Computed values

With DFT (r2SCAN), we obtain for ordered In₀.₅Al₁.₅NAs (P3m1, no. 156) a mean atomic volume of 17 Å³ per atom. Calculations on CaCuTeF (P4/nmm, no. 129) (-0.75% biaxial strain in the (001) plane) with hybrid DFT (HSE06) yield a lattice parameter along the a axis of 4.054 Å, a cell length c of 9.249 Å, a theoretical density of 5.467 g/cc, a mean nearest-neighbour distance of 2.523 Å, a shortest Te–neighbor distance in the first coordination shell of 2.661 Å and a longest Te bond length in the first coordination shell of 2.661 Å. With r2SCAN+D3(BJ)-ATM+SOC, we obtain for delafossite LaCuO₂ (R3̄m, no. 166) (+2.4% biaxial strain in the (0001) plane) a mean atomic volume of 18 Å³ per atom. When unstrained LaCuO2 (R-3m) is measured, the volume is 18.10 Å³/atom (diffraction). Calculations on ScGaAlN3 (P3m1) (+1% uniaxial strain along [1-100]) with DFT (PBEsol) yield a mean atomic volume of 10 Å³ per atom. With rev-vdW-DF2, we obtain for LiTeO₃F (C2/m, no. 12) (remark: doubtful: it includes the strain energy of another functional's geometry) a formation energy from the elements of -1.4 eV per atom. Calculations on AuRhF₄ (Cmmm, no. 65) with r2SCAN+D3(BJ) yield a computed min. direct gap of 0.320 eV. Calculations on Co₂Al₂Ge (P3̄m1, no. 164) with DFT (r2SCAN) yield a mean atomic volume of 13 Å³ per atom. With PBEsol+D3(BJ), we obtain for ordered BaGa₂Se₀.₅S₁.₅Te₂ (Pm, no. 6) (remark: doubtful: it includes the strain energy of another functional's geometry) a mixing energy relative to BaGa₂Se₂Te₂ and BaGa₂S₂Te₂ in the Cccm structure of -0.478 meV atom⁻¹. Calculations on Hf₂CuB₂ (Cmmm, no. 65) with DFT (PBEsol) yield a ρ(300 K) of 19 μΩ-cm. Calculations on LaMgNi₂Ga₂ (P3̄m1, no. 164) with HSEsol (remark: without LO-TO splitting) yield a highest-frequency Γ mode without LO–TO splitting of 317 cm⁻¹. With DFT (LDA), we obtain for A15 Nb3Pt (Pm-3n) a formation energy from the elements of -0.4 eV per atom. With DFT (PBEsol), we obtain for SrPt2GeAl (I-4m2) a formation energy from the elements of -0.9 eV per atom. Calculations on RbCdSbBr₃Cl₃ (P1, no. 1) with DFT (r2SCAN) yield a lowest ω_opt(Γ) (< 0 if imaginary) of 25.30 cm⁻¹. With DFT (PBEsol), we obtain for Be₃Zn₂SeTe₄ (R3m, no. 160) a mean atomic volume of 23 Å³ per atom. With DFT (r2SCAN), we obtain for FrRb2I2Br (Cm) a theoretical density of 3.947 g/cc, a mean nearest-neighbour distance of 3.632 Å, a lattice parameter along the a axis of 27.39 Å, a cell length b of 5.227 Å, a cell length c of 9.064 Å and a β angle of the conventional unit cell of 109.3 °. Calculations on LiNO₂ (Imm2, no. 44) with revPBE0 yield a computed bandgap energy of 5.0 eV. With DFT (PBEsol), we obtain for CsAcF4 (P4/mmm) an effective mass of electrons of 0.50 m0. Calculations on LaEuPo₂ (P4/mmm, no. 123) (+0.75% shear strain between [001] and [100]) with hybrid DFT (HSE06) yield a total magnetic moment per atom of 1.8 Bohr magnetons per atom. With SevenNet-l3i5 (machine-learned potential), we obtain for WRu₃Ge₄ (R3, no. 146) a K0 of 141 GPa. With revTPSS, we obtain for Sc₂Se₃ (R3̄c, no. 167) a mean atomic volume of 24 Å³ per atom. Calculations on Hf₂TiRh₉ (P3̄m1, no. 164) with DFT (r2SCAN) yield a mean atomic volume of 15 Å³ per atom. With PET-OMat-S (machine-learned potential), we obtain for Zr₂Ru₃Si (R3̄m, no. 166) a K0 of 184 GPa. With MEAM (force field), we obtain for zincblende AlN (+3% biaxial strain in the (001) plane, other dimensions held) an energy difference ΔE with respect to the unstrained lattice of 26.81 meV atom⁻¹ and a direction-averaged in-plane stress σip (positive for tension) of 12.78 GPa. Calculations on AlPOTeSe2 (P1) with hybrid DFT (HSE06) yield a formation energy from the elements of -0.8 eV per atom.